We ran r2SCAN on ScRu3Sn2 (P-3m1) and found that its lattice constant a is 4.516 Å, its lattice constant c is 11.04 Å, its mass density is 9.974 g/cm³, its ⟨dNN⟩ is 2.711 Å and its minimum interatomic distance is 2.680 Å.
When a chlorine atom occupying a selenium lattice site (next to 3 Cu and 3 Hf) in Cu2HfSe3 (P-1) (sublattice concentration 1/12) is calculated with r2SCAN, the lattice constant a is 3.827 Å, the lattice constant b is 6.922 Å, the lattice constant c is 9.746 Å, the average distance from the dopant site to its 6 nearest neighbors is 2.885 Å and the relative change in mean atomic volume is 0.300 %.
When URhAl (P-62m) is calculated with PBEsol, the lattice constant a is 6.710 Å and the lattice constant c is 4.135 Å. In the lab, URhAl (P-62m) shows a = 6.981, c = 4.006 Å (diffraction).
When Pt5In (P-62m) is calculated with r2SCAN, the lattice constant a is 4.875 Å and the lattice constant c is 4.659 Å.